compound  space group  system  experiment  method  remark  result
Hf3Se5S  -  isolated sheet  -  revPBE  -  ionization energy 5.50 eV
tetragonal ordered In0.25Ga0.25Al0.5N  No. 82  (100) face, d_slab = 11.5 Å  -  rVV10  -  ionization energy 4.96 eV
tetragonal NiAgIn4  No. 97  -  -  DFT-PBE  -  lattice parameter along the a axis 6.777 Å; unit-cell parameter c 5.496 Å; calculated density 8.234 g/cm^3; average nearest-neighbor distance ⟨dNN⟩ 2.844 Å; shortest interatomic distance d_min 2.748 Å
PtS  P42/mmc  (101) surface, 12.1 Å film  -  DFT-r2SCAN  -  specific surface energy 0.91 J m-2
tetragonal LiCu2P2  No. 139  neutral Cu antisite on the P site, 25-atom supercell  -  DFT-PBEsol  -  DOS within ~0.4 eV of EF 0.265 states/eV per atom
trigonal ScLuAl2O6  No. 164  N substituting for O (site 1 of 3), site fraction 1/18  -  r²SCAN+rVV10  -  energy of substitution 6.09 eV
Al2B3N5  Cm  neutral Al vacancy (site 2 of 2), 30-atom cell, from the pure elements  -  DFT (LDA)  doubtful: it includes the strain energy of another functional's geometry  formation enthalpy 7.46 eV
orthorhombic Ta2O5  No. 65  -  Ta2O5 (Pmmm): volume = 12.73 Å³/atom (diffraction)  DFT-PBE  -  mean atomic volume 14.1 Å3/atom
InGa2Al3As6  Cm  (010) surface, 6.1 Å film  -  DFT-PBEsol  -  CBM depth below vacuum 5.01 eV
monoclinic AlCl3  No. 12  Zn substituting for Al, 25% Zn doping, -1.5% biaxial strain in the (001) plane  -  DFT (LDA)  -  total spin moment ms of the cell 0.966 μ_B; largest on-site spin moment 0.108 μ_B
Cs4Pb4Br11Cl  Pm  -  -  MS2  -  CBM effective mass 0.72 m_0
rhombohedral ordered Al0.5InGa0.5O3  No. 146  -  -  LAK  doubtful: it includes the strain energy of another functional's geometry  E_mix (ref. In3GaO6 and Al3GaO6, both R3) 32.31 meV atom⁻¹
rhombohedral ZnInAlS4  No. 160  -  -  PET-MAD-S 1.6 (machine-learned potential)  -  elastic stiffness c44 32.06 GPa; ν (Hill average) 0.360; longitudinal wave speed cL in a polycrystal 5.406 km s⁻¹; transverse sound velocity vt of the polycrystalline aggregate 2.530 km s⁻¹; Debye temperature (elastic) 310.2 K
metacinnabar (HgS)  -  -  volume = 25.05 Å³/atom (diffraction)  PET-OMAD-S (machine-learned potential)  -  mean atomic volume 25.3 Å3/atom
orthorhombic ordered Ta0.5Nb0.5As0.5P0.5  No. 44  (010) face, d_slab = 8.5 Å  -  DFT-PBE  doubtful: it includes the strain energy of another functional's geometry  specific surface energy 2.52 J m-2
trigonal ordered Sc0.25Al0.75N  No. 156  (11-20) face, d_slab = 8.0 Å  -  SevenNet-0+D3(BJ) (machine-learned potential)  -  specific surface energy 2.04 J m-2
CoMoS2Se2  Cm  -  -  rev-vdW-DF2  -  mean interlayer spacing ⟨d⟩ 5.979 Å
alpha-WC  -  -  -  AM05  -  DOS within ~0.4 eV of EF 0.153 states/eV per atom
cubic AuLiGa  No. 216  (110) face, d_slab = 19.1 Å  -  DFT-r2SCAN  -  WF 3.49 eV
cubic NbCoPb  No. 216  -  -  DFT-PBE  -  theoretical bandgap energy 0.97 eV
orthorhombic TiIrO4  No. 65  (010) face, d_slab = 13.1 Å  -  DFT-PBE  -  DOS within ~0.2 eV of EF 0.492 states/eV per atom
monoclinic In3GaAl2As2Sb4  No. 5  -  -  DFT-PBEsol  -  theoretical bandgap energy 0.00 eV
chalcopyrite CdGeAs2  -  (110) face, d_slab = 4.2 Å  -  r²SCAN+D3(BJ)-ATM  -  ionization energy 5.55 eV
NbNO  I41md  -  NbNO (P21/c): volume = 10.65 Å³/atom (diffraction)  SevenNet-l3i5 (machine-learned potential)  -  mean atomic volume 13.6 Å3/atom